At the CHGNet 0.3.0 (machine-learned potential) level, Mg2 Mn1 Zr2 in I4/mmm ([110] axis strained uniaxially by -2%) shows an energy relative to the unstrained cell of 1.058 meV/atom and a uniaxial stress, positive in tension of -0.669 GPa.
At the r²SCAN+D3(BJ)-ATM level, C16H11BrO in P21/c (under 1 GPa pressure) shows a computed band gap of 2.0 eV.
At the DFT (PBEsol) level, Mo1 S6 Sr3 in C2/m shows a formation energy of -1.3 eV/atom.
According to PBEsol+D3(BJ), Br5 Ca4 Sb1 in C2/m ([010] axis strained uniaxially by +3%) has a hole mass (harmonic mean over directions) of 0.606 m_e.
According to PET-MAD-S 1.6 (machine-learned potential), B1 Sn1 Ta1 Zr1 in P3m1 has a lowest optical phonon at the zone centre (negative if imaginary) of 34.49 cm⁻¹.
At the PET-OMat-S+D3(BJ) (machine-learned potential) level, Mo3S2Se4 in Cm (+1.5% biaxial strain in the (001) plane) shows a volume of 19 Å³/atom.
At the r²SCAN+D3(BJ) level, C4H8N10O8 in P-1 (under 1.5 GPa pressure) shows a longest distance from O to its first shell of neighbours of 1.346 Å and a change in volume of -6.344 %.
According to DFT-LDA, PbCd4S5 in Imm2 has an electron effective mass of 0.68 m_e.
According to r2SCAN meta-GGA, O4 Pb3 in Pbam ((001) biaxial strain, ε = -0.5%) has an electron effective mass of 0.55 m_e.
According to r2SCAN meta-GGA, Cd1 Cs1 F5 Rb2 in Immm has a lattice constant a of 4.407 Å, a lattice constant b of 6.518 Å, a lattice constant c of 13.13 Å, a density of 4.503 g/cm³ and a mean distance to the nearest neighbour of 2.457 Å.
According to r2SCAN meta-GGA, Ir3 Mn1 Pt1 in R3m (under 2.5 GPa pressure) (remark: doubtful) has a volume of 14 Å³/atom.
At the TASK level, La1 O1 Te1 in Cmce (remark: doubtful: so small a gap may close between the k-points) shows a median energy of the optical transitions of 2.832 eV.
At the HISS level, ordered CdSiSb1.5P0.5 in C2 shows a computed band gap of 1.4 eV.
According to DFT (PBEsol), Nb1 Zn2 in I4/mmm has a volume of 15 Å³/atom. Experimentally, Nb1 Zn2 (P63/mmc) has a volume of 15.02 Å³/atom (diffraction).
According to evGW0@PBEsol, C1 O2 in P42/mnm (under 2 GPa pressure) has a computed band gap of 10.7 eV.
At the SevenNet-l3i5 (machine-learned potential) level, Sr2LuRuO6 in P4/mmm (remark: not the ground state) shows a formation energy of -2.3 eV/atom.
According to DFT (PBEsol), Cu3 Ge4 O12 Sr1 in Im-3 (remark: doubtful) has an electron effective mass of 4.57 m_e.
According to r²SCAN+D3(BJ), In5SbSe9 in P31m has a formation energy of -0.6 eV/atom.
According to OFR2, Si3 U1 in Pm-3m ((001) biaxial strain, ε = +0.5%) has a volume of 16 Å³/atom. Experiment gives unstrained Si3 U1 (Pm-3m) a volume of 16.44 Å³/atom (diffraction).
At the HSE06 hybrid DFT level, NaMg5 in P6/mmm (on the lattice of SrMg5) shows a computed band gap of 0.0 eV.
At the MACE-MPA-0 (machine-learned potential) level, Al3HfRh8 in P3m1 shows a formation energy of -0.3 eV/atom.
According to PBEsol+DMFT, Mo1 N4 Na2 Si1 in I-4 ((001) biaxial strain, ε = +1.5%) has a largest lasting moment of a d shell in the paramagnet of 0.028 μB and a largest instantaneous moment of a d shell of 1.653 μB.
According to r2SCAN meta-GGA, Mo1 S6 Se2 Sn3 in C2/m has a lattice constant a of 12.77 Å, a lattice constant b of 7.537 Å, a lattice constant c of 7.313 Å, a density of 4.612 g/cm³, a mean distance to the nearest neighbour of 2.521 Å and a β of the conventional cell of 124.8 °.
At the DFT (PBEsol) level, Ge1 Hf1 O4 in Amm2 shows a bulk modulus of 19 GPa. Measurements on Ge1 Hf1 O4 (I41/a) find a bulk modulus of 242 GPa (high-pressure angle-dispersive powder X-ray diffraction).
At the r²SCAN+SOC level, LaPtGe2Si in I4mm shows a density of states within about 0.2 eV of the Fermi level of 0.254 states/eV per atom.
According to DFT-LDA, Fe4 Pd3 Pt1 in I4/mmm (spin-paired calculation) (remark: doubtful: it includes the strain energy of another functional's geometry) has an energy relative to the ferromagnetic start of 401.6 meV per Fe atom.
According to HSE06 hybrid DFT, Co4 Ge4 Ta1 V3 in Pm has a computed band gap of 0.0 eV.
According to r²SCAN+rVV10, ordered In0.25Ga0.75P0.5Sb0.5 in Cmm2 has a computed smallest direct gap of 0.170 eV.
According to CHGNet 0.3.0 (machine-learned potential), Ir7 Nb5 in Pmm2 (remark: doubtful: it relaxed to a cell whose proportions differ from the given one's by over 8%) has a volume of 16 Å³/atom.
At the optB88-vdW level, Au1 Ga1 Zr1 in P63/mmc shows a formation energy of -0.6 eV/atom.
At the DFT (PBEsol) level, Al5 Fe4 Ni1 in P4/mmm shows a lattice constant a of 2.856 Å, a lattice constant c of 14.14 Å, a density of 6.001 g/cm³ and a mean distance to the nearest neighbour of 2.456 Å.
According to DFT (PBEsol), CaC2-II in C2/c has a formation energy of 0.1 eV/atom. When CaC2 (I4/mmm) is measured, the formation enthalpy is -59.1 kJ/mol (298 K).